DFT results

1. Ni (space group Fm-3m): DFT-PBE elastic tensor component C12 162.2 GPa, elastic tensor component C44 134.1 GPa, largest local magnetic moment (spin contribution) 0.675 μ_B, polycrystalline Poisson's ratio ν (Hill average) 0.293, aggregate compressional wave velocity V_P 6.096 km/s, shear sound speed (polycrystalline) 3.301 km/s; vs experiment: C12 147.3 GPa (single crystal, 293 K, adiabatic), C44 124.7 GPa (single crystal, 293 K, adiabatic), ordered moment 0.6 μB (fcc, for Ni, 0 K, neutron diffraction), Poisson's ratio 0.31 (polycrystal, 295 K), longitudinal speed of sound 5480 m/s, transverse speed of sound 2.96 km/s (293 K, isotropic solid)
2. ZnTi (space group Pm-3m), on the lattice of ZnLi: DFT-PBEsol elastic tensor component C12 156.1 GPa, elastic tensor component C44 129.8 GPa